Calculations on MgSiO3 (space group R32) (uniaxial [1-100] strain of -1.2%) with PBE yield an average strain perpendicular to the loading direction of 0.312 %.
Calculations on Fe3Co5 (space group Pm) with MACE-MPA-0 (machine-learned potential) (remark: doubtful) yield an atomic volume of 11 Å³/atom.
With PBE, we obtain for YAlO3 (space group R-3c) (remark: doubtful) an energy relative to the Pm-3m phase of -104.0 meV/atom.
Calculations on 2H-WSe2 (space group P63/mmc) with PBE+D3(BJ) yield an atomic volume of 20 Å³/atom. When it is measured, the volume is 20.15 Å³/atom (diffraction).
Calculations on HfSiO4 (space group Ima2) (uniaxial [100] strain of -0.5%) with PBE yield an effective mass of electrons of 0.81 mₑ.
Calculations on ordered AlAs0.5Sb0.5 (space group P4/mmm) (at p = 2 GPa) with PBEsol (remark: doubtful) yield a Fermi-surface average of v_F of 6.346 10⁵ m/s.
Calculations on a nanosheet of Sn3C5 with PBEsol (remark: doubtful) yield an electron affinity (EA) of 4.1 eV.
Calculations on chalcopyrite CdGeAs2 (space group I-42d) (under biaxial strain of -0.75% in the (001) plane) with r2SCAN yield an E(ε) − E(0) of 0.750 meV/atom and a mean in-plane normal stress in the tension-positive convention of -0.618 GPa.
With EAM (force field), we obtain for Co2PtAl (space group Pmmm) (under biaxial strain of -0.8% in the (100) plane) an atomic volume of 13 Å³/atom.
Calculations on a nanosheet of In2SSeTe with LDA yield a density of electronic states g(E) within roughly 0.2 eV on either side of the Fermi level of 0.243 states/eV per atom.
With LAK, we obtain for Co3Si2 (space group P-6m2) (with the lattice vectors of Ru3Si2) a density of electronic states g(E) within roughly 0.2 eV on either side of the Fermi level of 0.994 states/eV per atom, a near-E_F spin polarization of -68.74 % and a largest local magnetic moment (spin contribution) of 1.938 Bohr magnetons.
With r2SCAN, we obtain for ordered W0.5Mo0.5N (space group Cc) (-3% biaxial strain in (001), no Poisson relaxation) a mean nearest-neighbour distance of 2.125 Å, a shortest N nearest-neighbour distance of 2.116 Å and a d_max from N to its first coordination shell of 2.197 Å.
With PBEsol+D3, we obtain for InGaAlAs3 (space group Cm) (uniaxial [001] strain of +1%) a harmonic mean of the directional hole effective masses of 0.106 mₑ.
With PBEsol, we obtain for Lu2FeCoC2 (space group Pmmm) (+2.4% biaxial strain in the (100) plane) (remark: doubtful) an E(ε) − E(0) of 17.66 meV/atom.
Calculations on ZrSnSi2O8 (space group Immm) (-1.5% biaxial strain in the (001) plane) with PW91 (remark: doubtful: it includes the strain energy of another functional's geometry) yield an E(ε) − E(0) of 20.48 meV/atom.
Calculations on Ba2FeO3 (space group C2/c) with PBE+U yield an atomic volume of 18 Å³/atom.
Calculations on Pb3TeO6 (space group Cmcm) (on the lattice of Pb3SeO6) with LAK yield an effective mass of electrons of 0.50 mₑ.
With HSE06, we obtain for TiSi2O6 (space group C222) (at p = 2 GPa) a calculated band gap of 6.2 eV.
With MACE-MPA-0 (machine-learned potential), we obtain for BaCaRu2O6 (space group Imm2) (remark: without LO-TO splitting) a highest Γ-point phonon frequency of 570 cm^-1.
With PBE, we obtain for spinel CdIn2O4 (under biaxial strain of +2.4% in the (001) plane) a mean in-plane normal stress in the tension-positive convention of 3.058 GPa.
With r2SCAN, we obtain for BaCaTa2O6 (space group I-42m) a density of electronic states g(E) within roughly 0.2 eV on either side of the Fermi level of 0.246 states/eV per atom.
With LDA, we obtain for Cu2SnS3 (space group Cc) (-0.8% uniaxial strain along [010]) an E(ε) − E(0) of 0.336 meV/atom and a stress along the uniaxial loading direction (positive for tension) of -0.705 GPa.
With PET-OMat-S (machine-learned potential), we obtain for VCr (space group Pm-3m) (remark: without LO-TO splitting) a highest Γ-point phonon frequency of 313 cm^-1.
With PBEsol, we obtain for Pt3PdSi4 (space group Pmc21) a calculated band gap of 0.0 eV.